Calculated properties

In the lab, unstrained Ge (4-layer polytype, P63/mmc) shows a highest zone-centre phonon of 299 cm⁻¹ (powder, Raman). DFT (PBEsol) predicts that hexagonal-diamond germanium [P6<sub>3</sub>/mmc, No. 194] (-2.4% biaxial strain in the (10-10) plane) (remark: doubtful: the k-mesh, or the interpolation on it, may be too coarse; without LO-TO splitting) has a top optical phonon of 298 cm⁻¹. GFN1-xTB (tight binding) predicts that AlB<sub>5</sub>N<sub>4</sub>P<sub>2</sub> [Amm2, No. 38] (remark: without LO-TO splitting) has a top optical phonon of 1341 cm⁻¹.